Calculated properties

Formula; Space group; System; Functional; Remark; Result; experiment
Ni; Fm-3m; -; DFT (LDA); -; "density of states within about 0.4 eV of the Fermi level 1.555 states/eV per atom; spin polarisation near the Fermi level -72.13 %; largest spin moment on one atom 0.649 μB"; ordered moment 0.6 μB (for Ni, reduced to saturation at 0 K)
cubic ZrP; Fm-3m; v_P^{×}, 32-atom simulation cell, P-rich chemical potentials; DFT-PBEsol; doubtful; formation energy 2.69 eV; -
AlAs; -; thin film exposing the (001) face, approximately 8 Å thick; WC; -; density of states within about 0.2 eV of the Fermi level 0.533 states/eV per atom; -
GaAlPSb; R3m; -; DFT-PBE; doubtful: it includes the strain energy of another functional's geometry; formation energy -0.23 eV/atom; -
galena (PbS); Fm-3m; (001) slab, 18.0 Å thick film; DFT-r2SCAN; -; calculated band gap 1.43 eV; bulk PbS (Fm-3m): band gap 0.41 eV (bulk)
rhombohedral graphite (C); -; 2D sheet, 4L; rev-vdW-DF2; -; "mean distance to the nearest neighbour 1.423 Å; height between the outermost atoms 10.03 Å; mean spacing of the layers 3.343 Å"; -
HfZrTi2N4O2; P1; -; DFT-HSE06; doubtful: it includes the strain energy of another functional's geometry; energy of mixing from ZrTiN2O and HfTiN2O in the Cc structure 0.365 meV/atom; -
MoN; P63/mmc; -; DFT-PBE; -; density of states within about 0.4 eV of the Fermi level 0.427 states/eV per atom; -